Computed values

Compound & Space group & System & Theory & Remark & Result & experiment \\
\hline
wolframite-type ZnMoO4 & - & selenium on the oxygen site (3-fold site), 1-in-32 replacement & DSH+SOC & - & calculated widest gap near the Fermi level 2.544 eV; calculated gap between filled and empty levels 2.544 eV & undoped ZnMoO4 (P2/c): band gap 3.17 eV (powder, diffuse reflectance) \\
NbS2H & #160 & - & DFT (LDA) & - & hole mass (harmonic mean over directions) 0.837 m_e; shear modulus (Hill average) 43.71 GPa; Young's modulus (Hill average) 107.1 GPa; elastic constant C11 254.8 GPa; elastic constant C12 81.15 GPa & - \\
NaTaOCl4 & #12 & sheet, 2-layer slab & HSE06+D3 & doubtful: the cells may differ in a second way, such as a distortion that only some of them made, so their differences needn't come from the stated change & ionization potential 8.95 eV & - \\
Ca2Ni2Zn(100) & #71 & 6.1-Å-thick slab & rev-vdW-DF2 & doubtful: it includes the strain energy of another functional's geometry & surface energy 1.10 J/m2 & - \\